Calculated properties

[PBEsol] MoSeTe, atomically thin sheet: average in-plane Young's modulus Y_2D = 100.8 N/m
[PBEsol] tetragonal Sr2GaTaO6 (strontium gallium tantalate) in I4/m, uniaxial strain ε = -2% along [001]: volume = 12.1 Å3/atom; vs experimental value: unstrained Sr2GaTaO6 (I4/m): volume = 12.27 Å³/atom (298 K, diffraction)
[GLLB-SC] Ge8SSe7 in Cm, -2.25% uniaxial strain along [010] (remark: doubtful): directionally averaged hole effective mass (harmonic mean) = 0.463 m₀
[SevenNet-l3i5 (machine-learned potential)] orthorhombic ordered W0.5Mo0.5Al2 in F222: ΔE_f = -0.19 eV per atom
[r2SCAN] orthorhombic O12ReTeW2 in Pmmm: volume = 13.5 Å3/atom
[PBEsol] rhombohedral ordered In0.5Ga0.5P0.5Sb0.5 in R3m, under biaxial strain of +0.75% in the (0001) plane: out-of-plane strain ε_⊥ for the (0001) orientation = -0.383 %
[r2SCAN+D3(BJ)-ATM] trigonal CN3Nb4 in P3m1, P3m1 ordered phase, 25% dissimilar pairs: ΔE_f = -1.03 eV per atom
[PBEsol] orthorhombic HNaO4SiZn in P212121, under biaxial strain of +0.75% in the (100) plane: volume = 11.7 Å3/atom